DFT results

PET-OMat-S (machine-learned potential) predicts that ZrTi2MoGe2 in P4mm, #99 has a lowest zone-center optical phonon frequency (negative if imaginary) of 92.74 cm⁻¹.
r²SCAN gives LiGe2H3O5 in P1 a computed min. direct gap of 2.720 eV.
r²SCAN predicts that SrPdZn4 in P-6m2, #187 has a density of electronic states g(E) within roughly 0.2 eV on either side of the Fermi level of 0.508 states/eV per atom.
HSE06 gives Y2ZrP3 in I4/mmm, #139 a density of electronic states g(E) within roughly 0.2 eV on either side of the Fermi level of 0.228 states/eV per atom.
HSE06 predicts that ilmenite-type MgSnO3 in R-3 has a computed min. direct gap of 4.824 eV.
vdW-DF2 gives MgZn3Se2Te2 in P3m1, #156 (-3.6% biaxial strain in the (0001) plane) an E(ε) − E(0) of 20.91 meV/atom and a mean in-plane stress σ_∥ (positive = tensile) of -3.255 GPa.
MACE-MPA-0 (machine-learned potential) gives HfNi2Cu in P4/mmm, #123 a bulk modulus B of 153 GPa.
In the lab, SnS2 (P-3m1) shows an electron mobility of 46 cm²/(V s) (single crystal, 298 K, n-type, vapor transport, annealed 500 C in <1 atm sulfur). PBEsol on HSE06 bands + spin-orbit coupling predicts that 4H-SnS2 (+3% biaxial strain in the (0001) plane) has a spherically averaged electron mobility μ_n (300 K) of 72.25 cm² V⁻¹ s⁻¹, a mean μ_e in the strained plane at 300 K of 78.00 cm² V⁻¹ s⁻¹, an electron drift mobility at 300 K, perpendicular to the strain plane of 60.76 cm² V⁻¹ s⁻¹, an orientation-averaged mobility of holes at 300 K of 18.70 cm² V⁻¹ s⁻¹, an in-plane averaged hole mobility μ_h (strained plane, T = 300 K) of 4.635 cm² V⁻¹ s⁻¹ and a μ_p normal to the strained plane at 300 K of 46.84 cm² V⁻¹ s⁻¹.
AK13 predicts that NaAg3ZrS4 in P-43m, #215 has a hole effective mass (harmonic mean over directions) of 1.054 m₀.
In experiments on unstrained NaInSe2 (R-3m), the volume is 23.79 Å³/atom (diffraction). GGA-PBEsol gives NaInSe2 in P-3m1, #164 (-3% biaxial strain in the (0001) plane) an average volume per atom of 22.9 Å^3/atom.
PBEsol+DMFT gives CaMo2O4 in Cmcm, #63 a largest lasting magnetic moment of any d shell in the paramagnetic regime of 0.482 Bohr magnetons, a maximum instantaneous local moment of a d shell of 1.690 Bohr magnetons and a quasiparticle mass enhancement of 2.158.
GFN1-xTB (tight binding) predicts that Be3HgTe4 in P-43m, #215 (+1.5% biaxial strain in the (110) plane) has an average volume per atom of 24.4 Å^3/atom.
r²SCAN gives ZrRhCoAl in F-43m, #216 (remark: not the ground state) a lowest zone-center optical phonon frequency (negative if imaginary) of 182.8 cm⁻¹.
In the lab, YScO3 (phase not stated) shows a band gap of 5.8 eV (film, co-sputtered on Ge). HSE06 gives YScO3 in P63/mmc, #194 a computed band-gap energy of 4.92 eV.
HSE06 predicts that Ti2Si3C5 in P3m1, #156 has an electron effective mass of 0.68 m₀.
GGA-PBEsol gives ordered Ga0.25Al0.75N in R3m, #160 (-2% biaxial strain in the (0001) plane) an E(ε) − E(0) of 13.48 meV/atom and a mean in-plane stress σ_∥ (positive = tensile) of -10.30 GPa.